{"formula": "MgCu2SiTe4", "sg": "I-42m", "case": "Ga_Si, 1 in 4", "xc": "DFT-r2SCAN", "a [Å]": 6.118, "unit-cell edge length c [Å]": 11.93, "average nearest-neighbor distance at the 4-coordinate dopant site [Å]": 2.624, "volumetric strain based on volume per atom [%]": 0.453}
{"formula": "KPtF6 (potassium hexafluoroplatinate(V))", "case": "(11-20)-oriented slab, about 7 Å thick", "xc": "DFT-PBEsol", "a [Å]": 4.947, "lattice parameter b [Å]": 6.516, "mean nearest-neighbor separation [Å]": 2.002, "distance between the outermost atomic planes [Å]": 6.643}
{"formula": "ThCr2Si2-type BaRu2As2", "xc": "DFT-r2SCAN", "a [Å]": 4.165, "unit-cell edge length c [Å]": 12.40, "volumetric mass density [g/cm³]": 7.557, "mean nearest-neighbor separation [Å]": 2.632, "minimum distance between any two atoms [Å]": 2.418, "measured": "a = 4.152, c = 12.25 Å (ThCr2Si2-type tetragonal, 300 K, powder XRD)"}
{"formula": "Na3Ca3AlSb4", "sg": "P63mc", "case": "Lu substituting for Ca, 1 in 12", "xc": "DFT-r2SCAN", "a [Å]": 10.04, "unit-cell edge length c [Å]": 7.508, "average nearest-neighbor distance at the 14-coordinate dopant site [Å]": 3.525, "volumetric strain based on volume per atom [%]": -1.085}